First-principles data

compound & symmetry & case & observed & functional & remark & top zone-centre optical mode [cm⁻¹] \\
\hline
Cd3Zn2STe4 & Cm & -3.6% biaxial strain in the (010) plane & - & DFT (r2SCAN) & without LO-TO splitting & 305 \\
BiSbO$_{4}$ & Cmc2$_{1}$ & - & BiSbO4 (C2/c): highest zone-centre phonon = 783 cm⁻¹ (powder, Raman) & DFT (r2SCAN) & without LO-TO splitting & 809 \\
BaRhAl4Si2 & P4/mmm & - & - & hybrid DFT (HSE06) & without LO-TO splitting & 417 \\
La$_{2}$InSn & P4/mmm & lattice parameters set to La$_{2}$InGa values & - & hybrid DFT (HSE06) & without LO-TO splitting & 123 \\
CsBrF$_{2}$ & R-3m & +1.5% biaxial (0001) strain at constant perpendicular cell length & - & DFT (r2SCAN) & without LO-TO splitting & 448 \\
MgBeZn$_{2}$O$_{4}$ & I-42m & - & - & DFT (PBEsol) & without LO-TO splitting & 660 \\
BaRu2GeAs & I4mm & - & - & HISS & without LO-TO splitting & 299 \\
Cu3TaS2Te2 & Cmm2 & - & - & DFT (r2SCAN) & without LO-TO splitting & 408 \\
BaHfP2O8 & C2/m & -1.5% uniaxial strain along [001] & - & DFT (r2SCAN) & without LO-TO splitting & 1202 \\
LaPdAs & I4$_{1}$md & - & - & DFT (PBEsol) & without LO-TO splitting & 241 \\
Cs$_{2}$YbCl$_{4}$ & I4/mmm & under 1.5 GPa pressure & - & DFT (r2SCAN) & without LO-TO splitting & 280 \\
ZnGeSe$_{3}$ & R-3 & - & - & MACE-MPA-0 (machine-learned potential) & without LO-TO splitting & 220 \\
BaMg$_{3}$O$_{4}$ & Cmmm & - & - & PBEsol+D3(BJ) & without LO-TO splitting & 590 \\
MgMoSe$_{4}$ & C2/c & +3% biaxial (010) strain at constant perpendicular cell length & - & r2SCAN+rVV10 & without LO-TO splitting & 336 \\
Ag$_{2}$GaBO$_{4}$ & I-4 & biaxial ε$_{∥}$ = +1.5%, (001) plane & - & MACE-MPA-0+D3(BJ) (machine-learned potential) & without LO-TO splitting & 832 \\
HfTa$_{2}$WO$_{10}$ & P4mm & - & - & DFT (PBEsol) & without LO-TO splitting & 1015 \\